[HSE06@PBE] cubic Cs2NaInCl6 (Fm-3m, no. 225), +1.6% biaxial strain in (001), no Poisson relaxation: computed band gap = 4.5 eV [lab value: unstrained Cs2NaInCl6 (Fm-3m): optical gap = 4.9 eV (powder, UV-vis absorption)]
[r2SCAN meta-GGA] tetragonal GeSc2S2Te2 (I-4m2, no. 119): computed band gap = 0.5 eV
[r2SCAN meta-GGA] cubic TiMo (Pm-3m, no. 221), cell parameters taken from WMo: computed band gap = 0.0 eV
[DFT (PBE)] antifluorite Rb2S (Fm-3m), at 6 GPa: computed band gap = 2.5 eV